HSE06 gives tetragonal GeHf₂SiTi₂ in P4mm an enthalpy of formation of -0.77 eV atom⁻¹.
r2SCAN-L gives FeCd2Ag in P4/mmm (+3% biaxial strain in the (001) plane) a net magnetization of 0.66 μ_B/atom.
rev-vdW-DF2 predicts that cubic AuGeZn in F4̄3m has an enthalpy of formation of -0.08 eV atom⁻¹.
r2SCAN predicts that rhombohedral AlCu₃ in R3̄m has a free-carrier plasma energy averaged over all directions of 7.045 eV, an ωp (basal plane) of 6.775 eV, a Drude ħω_p (c-axis component) of 7.556 eV, a ⟨ρλ⟩ (orientational average) of 9.721 10⁻¹⁶ Ω m², a basal-plane ρλ of 9.852 10⁻¹⁶ Ω m² and a c-axis resistivity–mean free path product of 9.469 10⁻¹⁶ Ω m².
r2SCAN0 predicts that triclinic Ga₂SSeTe₂Zn in P1 has a calculated minimum vertical band gap of 2.723 eV.
PBEsol predicts that tetragonal Ag₂AlCu in P4mm has an enthalpy of formation of -0.09 eV atom⁻¹.
r2SCAN predicts that tetragonal RhRuZr₄ in P4/mmm has a V/N of 19.1 Å3/atom.
HSE06 predicts that monoclinic lanthanum disulfide in P2₁/c (using the LaSe₂ cell parameters) has a calculated minimum vertical band gap of 2.238 eV.
optB88-vdW gives Cd2MgSeTe2 in C2 a calculated minimum vertical band gap of 0.494 eV.
PBEsol gives cubic BaPdY₃ in Pm3̄m a ⟨ρλ⟩ (orientational average) of 21.70 10⁻¹⁶ Ω m², a VRH Poisson's ratio of 0.304, an isotropic aggregate VP of 3.786 km s⁻¹, a speed of sound (shear waves, polycrystal) of 2.009 km s⁻¹ and a Debye temperature derived from elastic moduli of 206.6 K.
LDA gives rhombohedral C₅CrMoSi₃ in R3m a net magnetization of 0.20 μ_B/atom.
HSE06 gives Y2ZnGeO6 in R3 a calculated VBM–CBM gap of 5.27 eV.
PET-MAD-S 1.6+D3(BJ) (machine-learned potential) predicts that monoclinic Al₂STe in C2/m has a V/N of 26.5 Å3/atom.
AM05 gives orthorhombic CGa₃La₂ in Imm2 a calculated VBM–CBM gap of 0.00 eV.
r2SCAN+rVV10 predicts that rhombohedral Bi₂Ge₂S₂Te₃ in R3m has an enthalpy of formation of -0.17 eV atom⁻¹.
r2SCAN predicts that monoclinic Ba₃Cd₂S₆Sr in Cm has an electron effective mass of 0.32 m0.
PET-OMAD-S (machine-learned potential) gives orthorhombic Al₄NP₃ in Amm2 ((001)-plane biaxial strain: +0.75%) a V/N of 17.6 Å3/atom.
r2SCAN predicts that ZrZn5 in Cmmm (remark: without LO-TO splitting) has a highest Γ-point phonon frequency of 231 1/cm.
PET-OMat-S (machine-learned potential) gives tetragonal magnesium oxide in P4₂/mnm a V/N of 12.8 Å3/atom. Measurements on MgO (Fm-3m) find a volume of 9.33 Å³/atom (298 K, diffraction).
HSE06 gives tetragonal Mg₅SSe₄ in I4/mmm ((001)-plane biaxial strain: -1.5%) a calculated VBM–CBM gap of 2.78 eV.
r2SCAN gives monoclinic Br₂CdClK in P2₁/m (remark: without LO-TO splitting) a highest Γ-point phonon frequency of 254 1/cm.
LDA gives cubic CoGaRuTi in F4̄3m (pressurized to 8 GPa) a V/N of 12.1 Å3/atom.
PBEsol gives tetragonal Al₄ScTi₂ in I4/mmm a density of states within about 0.2 eV of the Fermi energy of 0.943 states/eV per atom, a G_Hill of 67.91 GPa, a modulus of elasticity (Hill average) of 167.3 GPa, an elastic constant C11 of 169.7 GPa, an elastic constant C12 of 89.91 GPa and an elastic constant C13 of 63.21 GPa.
r2SCAN gives hexagonal Mo₃S₈W in P6̄m2 (remark: doubtful: it includes the strain energy of another functional's geometry) an enthalpy of formation of -0.97 eV atom⁻¹.